Simulation summary

Task: estimate the HSE result for Hf₃BC₃ (space group No. 123).
Answer: theoretical band gap E_g 0.00 eV

Task: estimate the GLLB-SC result for InGaAl2N4 (space group P-42m) (+1.6% biaxial strain in the (110) plane).
Answer: theoretical band gap E_g 2.98 eV

When unstrained SnTiO3 (R-3) is measured, the band gap is 1.82 eV (powder, diffuse reflectance).
Q: What does HSE give for SnTiO3 (space group P21/m) (+2.4% biaxial strain in the (010) plane, other dimensions held)?
A: The theoretical band gap E_g is 3.26 eV.

Q: What does revTPSS give for BeSr₂Sb₂ (space group No. 36)?
A: The theoretical band gap E_g is 0.00 eV.

Task: estimate the r2SCAN+D3(BJ)-ATM result for Li₃H₃I₂ClBr₃ (space group No. 8).
Answer: theoretical band gap E_g 4.37 eV

Task: estimate the HSE result for ZnMg₂O₃ (space group No. 129).
Answer: theoretical band gap E_g 4.11 eV

Task: estimate the HSE result for Pt₂Mo (space group No. 71) (+0.8% biaxial strain in the (100) plane).
Answer: theoretical band gap E_g 0.00 eV

Q: What does OFR2 give for Cu₄Ge₂SeSTe₄ (space group No. 8)?
A: The theoretical band gap E_g is 0.00 eV.

Task: estimate the GGA-PBEsol result for Cs2Na2MgZnO4 (space group C2).
Answer: theoretical band gap E_g 2.64 eV

Q: What does DSH give for CdNaCsSe₂ (space group No. 119) (on the lattice of CsNaCdS2)?
A: The theoretical band gap E_g is 2.89 eV.

Q: What does HSE give for B₄PAs₂Sb (space group No. 160) (+1% biaxial strain in the (11-20) plane)?
A: The theoretical band gap E_g is 1.04 eV.

Q: What does HSE give for Zn₃Te₂Se (space group No. 71)?
A: The theoretical band gap E_g is 0.00 eV.

Task: estimate the GGA-PBEsol result for Zn₃BeTe₄ (space group No. 121) (+2% biaxial strain in the (001) plane, other dimensions held).
Answer: theoretical band gap E_g 1.56 eV

Task: estimate the HSE result for Al₂NiRh (space group No. 225).
Answer: theoretical band gap E_g 0.00 eV

Q: What does HSE12s give for HgMn₃Te₄ (space group No. 1)?
A: The theoretical band gap E_g is 1.93 eV.

Q: What does DD-PBE0 give for MgCdO2 (space group R-3m)?
A: The theoretical band gap E_g is 3.21 eV.